Simulation summary

Pb2HfTiO6 (P4/mmm) by PET-OMat-S (machine-learned potential) → volume 13.5 Å³ per atom
KLiO8I2 (R-3m), at 5 GPa by PBEsol → volume 13.7 Å³ per atom
InGa2Sb3 (Cm) by PBEsol → volume 30.6 Å³ per atom
LiNbS3 (R3c) by PBE → volume 19.6 Å³ per atom
GeSi2O6 (C222) by LDA → volume 14.5 Å³ per atom
InAlPAs (R3m), +2% biaxial strain in the (0001) plane by PBEsol+D3(BJ) → volume 24.1 Å³ per atom
GeSiO4 (P63), at 9 GPa by PET-OMat-S (machine-learned potential) → volume 14.5 Å³ per atom
CuAuO2 (R-3m) by r²SCAN → volume 11.8 Å³ per atom
platinum digermanide (PtGe2) (Pnnm), +1% biaxial strain in the (100) plane by PBE → volume 18.4 Å³ per atom; vs experiment: unstrained PtGe2 (Pnnm): volume 17.39 Å³/atom (diffraction)
A15 Mo3Pt (Pm-3n) by PET-OMat-S (machine-learned potential) → volume 15.7 Å³ per atom; vs experiment: volume 15.50 Å³/atom (diffraction)
IrCo3 (P-6m2) by PET-OMat-S (machine-learned potential) → volume 12.1 Å³ per atom
TaW (Cmmm) by PET-MAD-S 1.6 (machine-learned potential) → volume 16.9 Å³ per atom
SnSi3 (P-4m2) by r2SCAN+rVV10 → volume 23.3 Å³ per atom
Ir2CoNi5Si8 (Pm), at 1.5 GPa by PET-OMAD-S (machine-learned potential) → volume 12.3 Å³ per atom
CrMoN2 (P-3m1) by SevenNet-l3i5 (machine-learned potential) → volume 9.5 Å³ per atom
Al2PAs (R-3m) by MACE-MPA-0 (machine-learned potential) → volume 17.2 Å³ per atom
YIn3Te4 (I422) by r²SCAN → volume 29.6 Å³ per atom
Ca3Gd2Al9 (R3m) by PBE+U → volume 22.1 Å³ per atom
Si3Ge2Sn (P3m1), -2.4% biaxial strain in the (10-10) plane by PBE → volume 23.5 Å³ per atom
LaScGa2O6 (I-42m) by r2SCAN+rVV10 → volume 10.9 Å³ per atom
SiGe (P3m1), -0.75% uniaxial strain along [0001] by PW91 → volume 22.0 Å³ per atom
rock-salt PbSe (Fm-3m) by r²SCAN → volume 29.5 Å³ per atom; vs experiment: volume 28.45 Å³/atom (120 K, diffraction)
NbTaN2 (Pmm2) by r²SCAN → volume 10.8 Å³ per atom
elemental silver (Ag) by PBEsol → volume 16.6 Å³ per atom; vs experiment: volume 16.87 Å³/atom (diffraction)
sodium niobium oxide (NaNbO3) (Amm2) by PBEsol → volume 12.4 Å³ per atom; vs experiment: NaNbO3 (Pbcm): volume 11.89 Å³/atom (diffraction)
Ca2TiRuO6 (I4/m) by PBE → volume 11.6 Å³ per atom
BaHgF4 (R-3m), at 8 GPa by PBEsol → volume 15.5 Å³ per atom
H4ScNF4 (I4/mcm) by PET-MAD-S 1.6+D3(BJ) (machine-learned potential) → volume 10.0 Å³ per atom; vs experiment: H4ScNF4 (Pnma): volume 10.73 Å³/atom (93 K, diffraction)
TiCr2Ge6 (C222), -3% biaxial strain in the (001) plane by PBE → volume 14.2 Å³ per atom
KLaTi2O6 (P4/mmm) by PBE → volume 12.2 Å³ per atom
Ga5Sc3N8 (P3m1) by r2SCAN+SOC → volume 12.5 Å³ per atom
CSi3 (P3m1) by GFN1-xTB (tight binding) → volume 16.3 Å³ per atom